Calculated properties

At the GW (G₀W₀@r2SCAN) level, Hf2Pd2AlBi (I-42d) shows a calculated band-gap energy of 0.51 eV.
According to r2SCAN+rVV10, PuNCl (R-3m) has a calculated band-gap energy of 0.56 eV.
At the DFT-HSE06 level, Cs2Ce2HfS6 (C2/m) shows a calculated band-gap energy of 2.78 eV.
At the DFT-HSE06 level, CuNi2O4 (Fd-3m) shows a calculated band-gap energy of 0.37 eV.
At the DFT-HSE06 level, Rb3Li2AgF9 (P-3m1) shows a calculated band-gap energy of 0.94 eV.
At the GW (G₀W₀@r2SCAN) level, half-Heusler ScNiSb (F-43m) shows a calculated band-gap energy of 0.46 eV. Measurements on it find a band gap of 0.38 eV (Arrhenius fit of resistivity).
At the DFT-HSE06 level, the random-alloy phase of (As0.9Sb0.1)2Te3 (R-3m) shows a calculated band-gap energy of 0.65 eV.
At the GW (G₀W₀@r2SCAN) level, Cu2AlBSe4 (I-4) shows a calculated band-gap energy of 2.71 eV.
At the DFT-HSE06 level, NiCrSe2 (P21/c) shows a calculated band-gap energy of 0.71 eV.
At the GW (G₀W₀@r2SCAN) level, Cu2MgSiSe3S (Cm) shows a calculated band-gap energy of 2.37 eV.
At the DFT-HSE06 level, Ca4BiSe2 (Cmcm) shows a calculated band-gap energy of 0.69 eV.
At the DFT-r2SCAN level, Li2MgPuO4 (I-4m2) shows a calculated band-gap energy of 1.18 eV.
According to GW (G₀W₀@HSE06), Ba2Cu2HfSe5 (C2/m) has a calculated band-gap energy of 1.12 eV.
According to GW (G₀W₀@r2SCAN), Cu2CdSiS4 (Pmn21) has a calculated band-gap energy of 2.35 eV. Experimentally, Cu2CdSiS4 (Pmn21) has an optical gap of 2.52 eV (at an unstated temperature, by diffuse reflectance spectroscopy).
At the DFT-HSE06 level, RbNaBiF6 (P-31c) shows a calculated band-gap energy of 1.53 eV.
At the r2SCAN0 level, BiMnO3 (C2/c) shows a calculated band-gap energy of 3.08 eV. When BiMnO3 (C2/c) is measured, the band gap is 0.9 eV (monoclinic distorted perovskite, powder, soft X-ray emission and absorption).